Compound, Symmetry, Theory, Remark, Heat of formation [eV/atom], experiment
Zn3CdS4, P-43m, PET-OMat-S (machine-learned potential), -, -0.76, -
LuScAs2O8, I-4, MS2, doubtful: it includes the strain energy of another functional's geometry, -2.32, -
ordered Sn0.5Ge2.5Nb2, No. 160, MS-B86bl, doubtful: it includes the strain energy of another functional's geometry, 0.06, -
Cu2CdIn2Se3S2, No. 8, r2SCAN+rVV10, doubtful: it includes the strain energy of another functional's geometry, -0.61, -
ordered AlP0.5Sb0.5, No. 26, r2SCAN, -, -0.45, -
Ag2HgCl3I, P1, r2SCAN+D3(BJ), doubtful: it includes the strain energy of another functional's geometry, -0.63, -
La3YTe4F4, No. 10, r2SCAN, -, -2.87, -
BeZn2Te3, No. 44, PET-OMAD-S+D3(BJ) (machine-learned potential), -, -0.30, -
AgRhCo4Al6, No. 139, r2SCAN+rVV10, -, -0.52, -
ordered AlAs0.25Sb0.75, No. 156, HSE06, doubtful: it includes the strain energy of another functional's geometry, -0.33, -
NbWSe3Te, P3m1, LDA, -, -0.58, -
CuGaZn, No. 129, HSE06, doubtful: it includes the strain energy of another functional's geometry, 0.01, -
CsKAuBi, No. 40, r2SCAN+D3(BJ), doubtful: it includes the strain energy of another functional's geometry, -0.51, -
LiBrF4, No. 82, PET-MAD-S 1.6 (machine-learned potential), doubtful: it relaxed to a cell whose proportions differ from the given one's by over 8%, -1.70, -
Zr2Mo2C3Si, No. 44, rev-vdW-DF2, doubtful: it includes the strain energy of another functional's geometry, -0.14, -
CdMg2S2Se, No. 44, PBEsol, -, -1.11, -
KLiZnO2, No. 156, PBEsol, -, -1.55, -
Mg4Cd3O7, No. 139, r2SCAN+D3(BJ), doubtful: it includes the strain energy of another functional's geometry, -2.23, -
SrCa3SiGeO8, No. 5, HSE06, -, -2.86, -
Al2Ga2P2AsSb, No. 25, SCAN, -, -0.42, -
VIn3O4Cl4, No. 42, rVV10, -, -1.63, -
ZrV3N4, No. 139, r2SCAN+SOC, -, -1.25, -
Ti4HfC4, No. 87, PBEsol, -, -0.89, -
Fe6InSi, No. 123, PET-OMat-S (machine-learned potential), -, -0.04, -
MgPd5Te, No. 123, PBEsol, -, -0.46, -
B5N2P2Sb, No. 160, PBEsol, -, 0.11, -
Ba2CaNbSe6, C2/m, PBEsol, -, -1.38, -
Sc3Ir2Ag, Cmmm, r2SCAN, -, -0.85, -
PdCu, No. 166, PET-OMAD-S (machine-learned potential), -, -0.09, "PdCu (Pm-3m): formation enthalpy = -25.3 kJ/mol, or -0.131 eV/atom"
potassium oxide, No. 136, OFR2, -, -1.00, K2O (Fm-3m): formation enthalpy = -361.5 kJ/mol (298 K)
InCuSe2, No. 166, SCAN, doubtful: it includes the strain energy of another functional's geometry, -0.33, InCuSe2 (I-42d): formation enthalpy = -200 kJ/mol
Sc2Cu2S2TeSe, Cm, HSE06, -, -1.32, -